Relaxed structures from a DFT study of interstitial Ti in MgO (Fm-3m)

They can include metastable forms and reference structures, such as a clean host or a free molecule. Learned potentials proposed many of the starting structures, and made any amorphous part.

A periodic cell (Mg39O39Ti, charge +2), relaxed in r2SCAN:
79
Lattice="-6.306 4.204 6.306 -6.306 -6.306 4.204 6.306 4.204 6.306" pbc="T T T"
O -2.054 -2.16 2.148
O 0.056 -0.052 2.144
Mg -1.934 -0.168 2.162
Mg -4.202 -4.223 4.211
O -4.182 -2.147 4.231
Mg 0.062 -0.019 4.247
O 0.05 2.072 4.224
Mg 2.129 2.089 4.225
Mg -2.088 -2.167 4.25
O -1.99 -0.114 4.295
Mg -1.935 2.05 4.347
O -4.217 2.114 4.308
Mg -4.165 -0.16 4.351
Mg -6.238 -4.223 6.309
O -4.192 -4.221 6.315
O -6.283 -2.119 6.308
Mg -4.2 -2.144 6.346
Mg -6.295 -0.012 6.307
O -4.189 -0.017 6.338
O 0.014 0.034 6.347
O -6.293 2.088 6.325
Mg -4.206 2.097 6.348
O -2.084 2.08 6.334
O 2.129 2.089 6.335
Mg -6.289 4.185 6.322
O -4.201 4.19 6.31
Mg -2.137 4.153 6.317
O -0.006 4.162 6.304
Mg 2.112 4.163 6.284
O -2.142 -2.114 6.35
Mg -2.112 0.009 6.354
Mg 0.049 2.094 6.351
O 4.216 4.186 6.37
O -8.398 -2.154 8.409
Mg -6.287 -2.157 8.372
O -4.2 -2.133 8.422
Mg -8.435 -0.031 8.37
O -6.312 -0.041 8.369
Mg -4.183 -0.035 8.385
O -2.074 -0.019 8.418
Mg -6.259 2.044 8.401
Mg 2.119 2.041 8.434
O -4.176 2.096 8.377
Mg -2.047 2.084 8.392
O 0.023 2.093 8.433
O 2.095 4.087 8.409
Mg -4.182 4.228 8.378
O -2.103 4.177 8.418
Mg -0.035 4.173 8.424
Mg -2.129 -2.125 8.471
Mg 0.021 0.022 8.463
Ti 2.564 5.857 8.852
Mg -6.518 -0.196 10.299
Mg -4.011 2.303 10.306
O -4.159 -0.048 10.399
O -8.446 -0.042 10.497
Mg -2.06 -0.017 10.482
O 0.02 -0.02 10.529
O -2.06 2.105 10.504
Mg 0.02 2.084 10.528
O -4.171 4.234 10.505
Mg -2.049 4.234 10.523
O 0.048 4.199 10.519
O -2.096 6.302 10.543
Mg -0.033 6.302 10.545
O -6.193 1.98 10.606
Mg -5.074 0.854 11.748
Mg -8.448 -0.024 12.638
O -6.439 -0.039 12.646
O -1.974 0.013 12.596
Mg -2.061 2.133 12.611
O -4.162 2.215 12.638
Mg -4.18 4.234 12.624
O -2.079 4.201 12.611
Mg -2.082 6.287 12.634
Mg -6.518 2.306 12.8
Mg -4.199 2.135 14.739
O -4.196 4.197 14.728
O -6.313 2.102 14.751

A periodic cell (Mg39O39Ti, atomic moments summing to 1.8 μB), relaxed in r2SCAN with forces of up to 0.27 eV/Å left:
79
Lattice="-6.306 4.204 6.306 -6.306 -6.306 4.204 6.306 4.204 6.306" pbc="T T T"
O -2.047 -2.186 2.133
Mg -1.905 -0.201 2.121
O 0.077 -0.062 2.13
Mg -4.205 -4.233 4.196
Mg -2.085 -2.164 4.241
Mg 0.057 -0.017 4.239
O 0.077 2.088 4.246
Mg 2.131 2.1 4.235
O -4.19 -2.178 4.251
O -1.975 -0.129 4.302
Mg -4.21 -0.196 4.373
Mg -1.9 2.099 4.38
O -4.261 2.157 4.445
O -8.14 -4.163 6.266
Mg -6.219 -4.218 6.305
O -4.193 -4.217 6.319
O -6.267 -2.096 6.306
O -2.153 -2.098 6.348
Mg -6.317 -0.007 6.303
Mg -2.103 0.01 6.346
O -0.003 0.046 6.342
O -6.318 2.093 6.339
O 2.13 2.08 6.316
Mg -6.283 4.191 6.305
O -4.198 4.217 6.326
Mg -2.126 4.182 6.322
O -0.018 4.185 6.292
Mg 2.104 4.208 6.337
O 4.219 4.186 6.348
Mg -4.201 -2.142 6.35
O -4.197 -0.028 6.352
Mg -4.208 2.112 6.364
O -2.065 2.097 6.362
Mg 0.053 2.108 6.367
O -8.398 -2.136 8.407
Mg -6.281 -2.129 8.382
O -4.195 -2.134 8.424
Mg -8.431 -0.044 8.367
O -6.329 -0.037 8.36
Mg -4.188 -0.029 8.358
O -2.085 -0.014 8.418
Mg 0.004 0.004 8.444
Mg -6.259 2.038 8.409
Mg 2.114 2.014 8.434
O -4.177 2.115 8.373
Mg -2.059 2.091 8.413
O 0.002 2.074 8.437
O 2.065 3.939 8.389
Mg -4.178 4.219 8.387
O -2.1 4.189 8.416
Mg 0.014 4.213 8.414
Mg -2.118 -2.114 8.456
Ti 2.732 5.686 9.028
Mg -6.468 -0.106 10.345
O -4.237 0.023 10.288
Mg -4.102 2.256 10.352
O -8.452 -0.032 10.478
Mg -2.104 -0.007 10.529
O 0.032 -0.021 10.504
O -2.084 2.117 10.495
Mg 0.001 2.071 10.522
O -4.177 4.243 10.478
Mg -2.066 4.223 10.512
O 0.024 4.194 10.52
O -2.097 6.302 10.539
Mg 0.009 6.314 10.505
O -6.214 2.002 10.576
Mg -4.873 0.656 11.945
Mg -8.472 -0.012 12.631
O -6.537 0.036 12.575
Mg -2.104 2.082 12.599
O -4.244 2.322 12.564
O -2.088 4.197 12.601
Mg -4.192 4.26 12.609
Mg -2.085 6.286 12.62
Mg -6.474 2.263 12.703
O -6.33 2.117 14.728
Mg -4.214 2.088 14.695
O -4.198 4.188 14.719
